Calculated properties

* Pt4CoAl3 (space group P3m1): r²SCAN net magnetization 0.21 μ_B/atom
* HgCd2S2Se (space group P3m1, no. 156), under +1.5% shear between [0001] and [11-20]: PBEsol E_strained − E_unstrained 0.250 meV/atom, shear stress component 0.205 GPa
* β-GaS (space group P63/mmc), +4.5% biaxial strain in the (0001) plane: GW (G0W0 from PBE) calculated bandgap energy 1.58 eV; vs experiment: unstrained GaS (P63/mmc): band gap 2.5 eV
* W3MoSe8 (space group P-6m2), -3% biaxial strain in the (0001) plane: LAK me* 0.42 m_e
* ordered Ge2PBr0.5Cl0.5, sheet, uniaxial strain εyy = +1.5%, y in-plane and ⊥ shortest lattice vector: PET-OMAD-S (machine-learned potential) E_strained − E_unstrained 0.424 meV/atom, uniaxial stress (tension positive) 0.461 N/m
* fcc yttrium (space group Fm-3m, no. 225): RPBE DOS within ~0.2 eV of EF 1.456 states/eV per atom, mean carrier speed at the Fermi energy 3.746 10⁵ m/s
* ordered In0.5Ga0.5P0.25Sb0.75 (space group Amm2, no. 38), +2.4% isotropic strain within the (001) plane: r²SCAN+D3(BJ) cell volume per atom 29.8 Å³/atom
* rock-salt lead monotelluride: PBEsol (remark: without LO-TO splitting) highest optical phonon frequency at Γ 45 1/cm; vs experiment: highest zone-centre phonon 18 cm⁻¹ (rock salt, 5 K, optical spectroscopy)
* α-stannous sulfide (space group Pnma, no. 62), +1.2% isotropic strain within the (100) plane: rVV10 E_strained − E_unstrained 1.741 meV/atom, mean biaxial stress (tension positive) 0.872 GPa
* Pb3Pt2S4Se (space group Cm, no. 8): MACE-MPA-0 (machine-learned potential) (remark: without LO-TO splitting) highest optical phonon frequency at Γ 286 1/cm
* ordered InAs0.5Sb0.5 (space group P-4m2, no. 115): PET-OMat-S (machine-learned potential) Hill shear modulus 20.96 GPa, Young's modulus (Voigt–Reuss–Hill average) 54.26 GPa, C11 77.59 GPa, C12 20.69 GPa, C13 34.50 GPa, C33 60.73 GPa
* MgZn6O7 (space group R3m, no. 160), +3% isotropic strain within the (0001) plane: PBEsol+D3(BJ) harmonic average of the effective mass of holes over crystal directions 0.576 m_e
* TaSbS5 (space group Amm2, no. 38): PBEsol crystallographic density Dx 4.161 g cm⁻³, mean NN distance 2.446 angstrom, lattice constant a 4.578 angstrom, length of lattice vector b 4.988 angstrom, lattice parameter c 16.19 angstrom, mean distance between the antimony site and the 6 closest atoms 2.606 angstrom
* VSn2PtS8, sheet, biaxial in-plane strain ε = +0.8%: PBE DOS within ~0.2 eV of EF 0.257 states/eV per atom, near-EF spin polarization 99.75 %, largest on-site spin moment 0.912 μ_B
* barium copper tin selenide (space group Ama2, no. 40), (100)-plane biaxial strain: -2.4%, cell clamped out of plane: PET-OMAD-S (machine-learned potential) E_strained − E_unstrained 7.991 meV/atom, mean biaxial stress (tension positive) -2.157 GPa
* LiBiTi2O6 (space group R3), -2% biaxial strain in the (0001) plane: HSE06 calculated bandgap energy 3.89 eV